DFT results

O7Tl4V2 (P-3m1) | PET-MAD-S 1.6 (machine-learned potential) | volume per atom: 18.4 Å3/atom [experimental value: volume 18.17 Å³/atom (293 K, diffraction)]